SevenNet-l3i5 (machine-learned potential) run on TaNb2Ru2N5 [P3m1] finished: volume = 10.8 Å³ per atom
rVV10 run on CN2OS2 [P2_12_12_1], pressurized to 4 GPa finished: volume = 14.5 Å³ per atom
r2SCAN meta-GGA run on TaNbPd [P4/nmm] finished: volume = 16.9 Å³ per atom
GGA-PBEsol run on Sn2PbSi [I-42d], -1% uniaxial strain along [110] finished: volume = 31.7 Å³ per atom
r2SCAN+D3(BJ)-ATM run on BeZn3Te4 [P-43m] finished: volume = 26.6 Å³ per atom
GGA-PBEsol run on CuAl2-type FeGe2, +1.6% biaxial strain parallel to (110) finished: volume = 14.0 Å³ per atom
SCAN run on BaSrZrNbO6 [F-43m] finished: volume = 14.1 Å³ per atom
MACE-MPA-0 (machine-learned potential) run on Mg2CdZnSe4 [P-4m2] finished: volume = 27.0 Å³ per atom
r2SCAN meta-GGA run on CdHgBi2As2 [Pm] finished: volume = 27.4 Å³ per atom
vdW-DF-cx run on Rb2HfCl2I4 [C2/m], under uniaxial strain of -1% in the [100] direction finished: volume = 36.8 Å³ per atom
HSE06 hybrid DFT run on Hf2PdPt5 [I4/mmm] finished: volume = 16.0 Å³ per atom
CHGNet 0.3.0 (machine-learned potential) run on NaZn2GaO4 [I-42m], +1% biaxial strain parallel to (110) finished: volume = 13.0 Å³ per atom
PET-MAD-S 1.6+D3(BJ) (machine-learned potential) run on CdSnSb2 [I-42d], +2.4% biaxial strain in the (100) plane finished: volume = 34.8 Å³ per atom
LAK run on LiZrPtGa [F-43m] finished: volume = 16.1 Å³ per atom
BLYP run on CuO [P42/mmc] finished: volume = 11.7 Å³ per atom [experimental value: CuO (C2/c): volume 10.11 Å³/atom (diffraction)]
HSE06 hybrid DFT run on cubic BaMoO3, +2.4% biaxial strain parallel to (001) finished: volume = 13.3 Å³ per atom
HSE06 hybrid DFT run on BeCu2Cl4 [I-42m], at 8 GPa finished: volume = 17.3 Å³ per atom
SevenNet-0 (machine-learned potential) run on MgAs2 [I4_122] finished: volume = 24.8 Å³ per atom
HSE06+D3 run on ordered Hf0.5Ti0.5S2 [P2/m] finished: volume = 21.2 Å³ per atom
PET-OMAD-S+D3(BJ) (machine-learned potential) run on YGa4N5 [I4/m] finished: volume = 10.3 Å³ per atom
HSE06 hybrid DFT run on KSr4 [R-3m] finished: volume = 59.9 Å³ per atom
TM run on NbAsS [Immm] finished: volume = 17.2 Å³ per atom
GGA-PBEsol run on Cu2ZnSiS2Te2 [C2] finished: volume = 21.4 Å³ per atom
HSE06 hybrid DFT run on CsRb2KH4 [Cmmm] finished: volume = 27.5 Å³ per atom
SCAN+rVV10 run on CsCl-type VRu, -1% biaxial strain parallel to (111) finished: volume = 13.0 Å³ per atom [experimental value: unstrained VRu (Pm-3m): volume 13.50 Å³/atom (diffraction)]
MACE-MPA-0 (machine-learned potential) run on Pb2GeSSe2 [I4mm] finished: volume = 27.9 Å³ per atom
DFT-LDA run on RhCd2 [P4/mmm] finished: volume = 19.8 Å³ per atom
HSE06 hybrid DFT run on In2Ga2N3Sb [Amm2] finished: volume = 17.4 Å³ per atom
GGA-PBEsol run on HfTaMo2 [P4/mmm] finished: volume = 17.0 Å³ per atom
HSE06 hybrid DFT run on HfNbCSn [P-6m2] finished: volume = 16.4 Å³ per atom
HSE06 hybrid DFT run on InGa2BSb4 [Pm] finished: volume = 27.4 Å³ per atom
vdW-DF run on RhPt3 [Pm-3m] finished: volume = 15.9 Å³ per atom